Calculated properties

compound	symmetry	case	functional	remark	result	experimental value
trigonal ordered Mg₀.₅Zn₀.₅O(112̄0) surface	P3m1, trigonal	9.8 Å thick	HSE06@PBE	-	theoretical band gap 3.87 eV	Mg0.5Zn0.5O (alloy): band gap 4.5 eV (film)
FeB-type ZrSi(100) surface	-	13.9 Å thick	DFT-PBEsol	-	work function 2.67 eV	-
hexagonal NaNbS₂ (sodium niobium sulfide)	P6₃/mmc, hexagonal	Li replacing Na (Li_Na), 1-in-8 replacement	revPBE	doubtful: it includes the strain energy of another functional's geometry	substitution energy -0.19 eV	-
cubic Lu-Ni-Sn compound LuNi₄Sn	F4̄3m, cubic	neutral Lu-on-Ni antisite (Lu_Ni), 24 atoms per supercell	DFT-PBE	-	density of states within about 0.4 eV of the Fermi level 0.818 states/eV per atom	-
CuInSTe	R3m	-	PET-OMAD-S (machine-learned potential)	-	lowest optical phonon at the zone centre (negative if imaginary) 33.12 cm⁻¹	-
TaZrS4	P2/m	-	PBE+D3(BJ)	-	mean spacing of the layers 5.742 Å	-
L10 AgAu(110) surface	P4/mmm, tetragonal	8.2 Å thick	DFT-PBE	-	work function 4.61 eV	-
triclinic ordered Ge₀.₂₅Si₀.₇₅	P1, triclinic	-	DFT-PBEsol	-	lattice constant a 3.887 Å; lattice constant b 6.741 Å; lattice constant c 10.27 Å	-
TiSe	Pnma	-	DFT-PBEsol	-	density of states within about 0.4 eV of the Fermi level 0.616 states/eV per atom	-
SnGeO4	Cmmm	neutral O vacancy (next to 2 Ge and 1 Sn), 24-atom cell	PBE0@PBE	-	theoretical widest gap near the Fermi level 3.365 eV; theoretical gap between filled and empty levels 3.365 eV	-
6R-CaSi₂	R3̄m, rhombohedral	Sn replacing Si (Sn_Si) (site 1 of 2), 1-in-16 replacement	r²SCAN+D3(BJ)	doubtful	density of states within about 0.4 eV of the Fermi level 0.146 states/eV per atom	-
SnBiSbTe4	-	sheet	DFT-PBEsol	-	theoretical band gap 0.62 eV	-
InAlS3	R3c	(11-20) surface, 12.6 Å film	PBE0@PBE	-	electron affinity 4.43 eV	-
monoclinic ZnCd₃SeSTe₂	Cm, monoclinic	-	PET-MAD-S 1.6 (machine-learned potential)	-	transverse speed of sound in a polycrystal 1.760 km/s; elastic Debye temperature 190.8 K	-
Fe2CoMn	P4/mmm	(110) surface, 3.9 Å film	DFT-PBEsol	-	work function 4.88 eV	-
CdCuAsBr	-	neutral vacancy on the Cu sublattice (V_Cu) in a sheet, 36 atoms per supercell	DFT-PBEsol	doubtful	work function 5.17 eV	-
hexagonal Mg-La compound Mg₁₇La₂	P6₃/mmc, hexagonal	neutral Mg-on-La antisite (Mg_La) (18-fold site), La-rich case, periodic cell with 38 atoms	PW91	doubtful: it includes the strain energy of another functional's geometry	formation energy 1.70 eV	-
tetragonal PtNiSi₂ (platinum nickel silicide)	P4mm, tetragonal	-	DFT-PBE	-	density of states within about 0.2 eV of the Fermi level 0.252 states/eV per atom	-
tetragonal LaRhGe₃ (lanthanum rhodium germanide)	I4mm, tetragonal	(100) facet, 6.6 Å thick	r²SCAN+rVV10	doubtful: it includes the strain energy of another functional's geometry	surface energy 1.22 J/m2	-
scheelite-type LuVO4	I41/a	(001) surface, 5.5 Å film	vdW-DF2	doubtful: it includes the strain energy of another functional's geometry	surface energy 0.70 J/m2	-
hexagonal ordered W₀.₅Mo₀.₅N	P6₃/mmc, hexagonal	neutral O interstitial (Oᵢ), 32-atom cell, μi = μi(pure element)	revPBE	doubtful: it includes the strain energy of another functional's geometry	formation energy 2.99 eV	-
hexagonal KZnP (potassium zinc phosphide)	P6₃/mmc, hexagonal	neutral vacancy on the Zn sublattice (V_Zn), -1% biaxial strain in the (0001) plane, 24-atom supercell	vdW-DF-C09	-	net spin moment of the cell 0.002 μB; largest spin moment on one atom 0.000 μB	-
monoclinic SiGeN₂O	Cc, monoclinic	-	SevenNet-0 (machine-learned potential)	-	formation energy -1.14 eV/atom	-
rhombohedral MnBi₂Te₄ (manganese bismuth telluride)	R3̄m, rhombohedral	two-dimensional (2D) nanosheet, 2 ML	PBE+D3(BJ)	-	ionization potential 4.56 eV	-
Pb4S2SeTe	C2/m	(100) surface, 7.0 Å film	HSE06@PBE	-	electron affinity 4.61 eV	-
Al	Fm-3m	(110) surface, 7.1 Å film	DFT-PBEsol	-	work function 4.02 eV	work function 4.28 eV (fcc, (110) face)
AlN	F-43m	(110) surface, 12.4 Å film	DFT-HSE06	-	ionization potential 6.49 eV	AlN (P63mc): ionisation energy 9.5 eV (air-exposed epitaxial film, unchanged after sputter and anneal, synchrotron ARUPS)
GaP (gallium phosphide)	-	film with its surfaces parallel to the (0001) planes, thickness ~13 Å, In replacing the outermost Ga atoms	DFT-PBE	-	density of states within about 0.2 eV of the Fermi level 0.558 states/eV per atom	-
Al3As2Sb	I-4m2	-	PBE0	-	theoretical band gap 2.47 eV	-
rhombohedral ordered Sr₀.₅Ca₀.₅O	R3̄m, rhombohedral	N replacing O (N_O), 1-in-14 replacement	DFT-r2SCAN	-	substitution energy 5.60 eV	-
PdAu2	Cmcm	(001) surface, 8.2 Å film	DFT (LDA)	-	theoretical band gap 0.00 eV	-
hexagonal ZnTe	P6₃mc, hexagonal	-	DFT (LDA)	-	theoretical widest gap near the Fermi level 1.359 eV; theoretical gap between filled and empty levels 1.359 eV	ZnTe (P63mc): band gap 2.3 eV (nanostructure, micro-photoluminescence of single nanowires at room temperature)